DFT results

Calculations on Si₂CGe in No. 156 (+3% equibiaxial strain in (0001)) with DFT-PBEsol yield a lattice strain perpendicular to the (0001) planes of -1.024 %.

Calculations on HfSiC₂ in No. 186 (at 7.5 GPa) with HSE06@PBE yield a computed VBM–CBM gap of 1.7 eV.

Calculations on CuPt-type copper thiogallate with DFT-PBE yield a formation energy from the elements of -0.4 eV per atom.

With LAK, we obtain for LiNbO3-type zinc metatitanate in No. 161 (remark: doubtful: it includes the strain energy of another functional's geometry) a formation energy from the elements of -2.7 eV per atom. When ZnTiO3 (R-3) is measured, the formation enthalpy is -309.1 kcal/mol (298 K).

Calculations on ZrRuN2 in R-3m (-2% biaxial strain in the (0001) plane) with PET-OMAD-S+D3(BJ) (machine-learned potential) yield a strain energy per atom of 15.96 meV atom⁻¹ and a mean in-plane stress (negative in compression) of -13.02 GPa.

Calculations on InB₅P₆ in No. 38 with optB86b-vdW yield a density of electronic states g(E) within roughly 0.4 eV on either side of the Fermi level of 0.098 states/eV per atom.

Calculations on L10 NiFe in No. 123 (relaxed from P4/mmm) with DFT (LDA) yield a mean atomic volume of 10 A^3/atom. Experimentally, it has a volume of 11.49 Å³/atom (diffraction).

With DFT-PBE, we obtain for ZrGe2O6 in C222 (remark: doubtful: it includes the strain energy of another functional's geometry) a formation energy from the elements of -2.1 eV per atom.

Calculations on Rh₂O₃ (dirhodium trioxide) in No. 167 (+3% equibiaxial strain in (0001)) with r²SCAN+D3(BJ) yield a mean atomic volume of 11 A^3/atom.

With DFT-r2SCAN, we obtain for 2H-germanium carbide (hexagonal wurtzite as starting point) a mean atomic volume of 12 A^3/atom.

With DFT (LDA), we obtain for Mg3Zn5Se2Te6 in R3m a directionally averaged hole effective mass (harmonic mean) of 0.291 m_0.

With DFT-PBEsol, we obtain for rutile titanium(IV) oxide in No. 136 (remark: without LO-TO splitting) a highest Γ-point phonon frequency of 794 cm⁻¹. Measurements on it find a highest zone-centre phonon of 826 cm⁻¹ (rutile, Raman).

Calculations on a sheet of PbO (+3% uniaxial strain in its plane, at right angles to a shortest lattice vector) with DFT (LDA) yield a CBM depth below vacuum of 2.4 eV.

With DFT-PBE, we obtain for γ-TiCu in No. 129 (at 6 GPa) a density of electronic states g(E) within roughly 0.2 eV on either side of the Fermi level of 0.573 states/eV per atom and an average Fermi velocity of 3.915 10⁵ m/s.

Calculations on Re₂Mo₂SeTe₇ in No. 6 with optB88-vdW yield a density of electronic states g(E) within roughly 0.4 eV on either side of the Fermi level of 0.451 states/eV per atom.

Calculations on Ti₃NbN₄ in No. 123 (under uniaxial strain of -1.2% in the [110] direction) with SevenNet-l3i5 (machine-learned potential) yield a strain energy per atom of 2.012 meV atom⁻¹ and an applied uniaxial stress (σ > 0 for tension) of -5.558 GPa.